- Mo2Cu3Ni (P-6m2), keeping the Mo2Ru3Ni lattice: r²SCAN DOS within ~0.2 eV of E_F 0.841 states/eV per atom
- W2Ti (Cmmm): r²SCAN mass density 14.52 g/cm³, average nearest-neighbor distance 2.726 angstrom, lattice parameter a 4.480 angstrom, b 13.47 angstrom, c lattice constant 3.149 angstrom, mean Ti-site bond distance (CN = 8) 2.748 angstrom
- V2WRh (P4/mmm), keeping the Ti2WRh lattice: r²SCAN DOS within ~0.2 eV of E_F 1.194 states/eV per atom, avg. Fermi velocity v_F 2.186 10⁵ m/s, direction-averaged ω_p 3.908 eV, in-plane Drude plasma frequency 4.080 eV, ρ × λ (directional average) 9.132 10⁻¹⁶ Ω m², basal-plane ρλ 8.386 10⁻¹⁶ Ω m²
- SrAgZn2Al (Imm2): GGA-PBEsol lowest zone-center optical phonon frequency (negative if imaginary) 74.96 1/cm
- YAu5 (P-62m): HSE theoretical electronic band gap 0.00 eV
- Hf3Co (P4/mmm): SevenNet-0 (machine-learned potential) (remark: doubtful: it relaxed to a cell whose proportions differ from the given one's by over 8%) formation energy from the elements -0.24 eV/atom
- ZrSn2C3 (Imm2): r²SCAN mass density 6.180 g/cm³, average nearest-neighbor distance 2.194 angstrom, lattice parameter a 3.585 angstrom, b 10.80 angstrom, c lattice constant 5.060 angstrom, mean Sn-site bond distance (CN = 4) 2.198 angstrom
- NaBaAgVSe4 (I-4): optB88-vdW (remark: doubtful: it includes the strain energy of another functional's geometry) formation energy from the elements -1.01 eV/atom
- Pd (Fm-3m), -0.8% uniaxial strain along [111]: EAM (force field) strain energy 0.519 meV per atom, tension-positive uniaxial stress -1.407 GPa
- ScSbS2 (C2/c): HSE (remark: doubtful: it includes the strain energy of another functional's geometry) formation energy from the elements -1.29 eV/atom
- NiSi2 (Fm-3m), biaxial ε_∥ = +1.5%, (110) plane: r²SCAN average volume per atom 13.2 Å^3/atom; vs experiment: unstrained NiSi2 (Fm-3m): volume = 13.17 Å³/atom (diffraction)
- cubic Laves phase TiCr2, (001) biaxial strain, ε_∥ = +3%, ε_⊥ = 0: MACE-MPA-0 (machine-learned potential) lowest zone-center optical phonon frequency (negative if imaginary) 146.1 1/cm
- GaMoO4F (P4/nmm): PET-OMat-S (machine-learned potential) average volume per atom 13.6 Å^3/atom
- TaMoCoPt (Pmmm): HSE average volume per atom 14.4 Å^3/atom
- Be5CdTe6 (P31m): PBEsol+D3(BJ)+U+SOC orientationally averaged effective hole mass (harmonic average) 0.289 m_e
- ordered BaSe0.5Te0.5 (R-3m): HSE theoretical smallest direct gap 2.701 eV